DFT results

DD-PBE0 run on B₃Ga₂N₅ (Cm), neutral vacancy on the Ga sublattice (site 2 of 2), supercell of 30 atoms finished: calculated widest gap near the Fermi level = 2.287 eV, calculated gap between filled and empty levels = 1.302 eV, net spin moment of the cell = 2.997 μB, largest spin moment on one atom = 0.520 μB
DFT-HSE06 run on IrPTe (Pca21) finished: calculated widest gap near the Fermi level = 1.388 eV, calculated gap between filled and empty levels = 1.388 eV
DD-r2SCANH run on Sr3Sn2O7 (Cmcm) finished: calculated widest gap near the Fermi level = 5.482 eV, calculated gap between filled and empty levels = 5.482 eV
vdW-DF2 run on In₇O₁₂Pb (P-1), large pair separation finished: calculated widest gap near the Fermi level = 0.657 eV, calculated gap between filled and empty levels = 0.657 eV
DD-PBE0 run on ilmenite-type CuO₃V (R-3) finished: calculated widest gap near the Fermi level = 0.972 eV, calculated gap between filled and empty levels = 0.972 eV
DFT-HSE06 run on Al₄NP₃ (R3m) finished: calculated widest gap near the Fermi level = 1.237 eV, calculated gap between filled and empty levels = 1.237 eV
B1WC run on FLiO₄SiSr₂ (P2₁/m) finished: calculated widest gap near the Fermi level = 6.411 eV, calculated gap between filled and empty levels = 6.411 eV
r2SCAN+rVV10 run on BiCrS₃ (P-1), Ti incorporated on the Bi sublattice, site fraction 1/6 finished: calculated widest gap near the Fermi level = 0.396 eV, calculated gap between filled and empty levels = 0.396 eV
DD-PBE0 run on chalcopyrite BCuS₂ finished: calculated widest gap near the Fermi level = 2.623 eV, calculated gap between filled and empty levels = 2.623 eV; vs measured: optical gap = 3.61 eV (at an unstated temperature, by diffuse reflectance, on a powder)
DFT-HSE06 run on Ba2MgP2 (Ibam), O substituting for P, 1 in 12 finished: calculated widest gap near the Fermi level = 1.300 eV, calculated gap between filled and empty levels = 0.000 eV
DFT-HSE06 run on ZnAl2O4 spinel (Fd-3m), Ir substituting for Al, 1 in 8 finished: calculated widest gap near the Fermi level = 3.758 eV, calculated gap between filled and empty levels = 3.758 eV
DD-r2SCANH run on HfO₁₀Sc₄Ti (Cm) finished: calculated widest gap near the Fermi level = 6.070 eV, calculated gap between filled and empty levels = 6.070 eV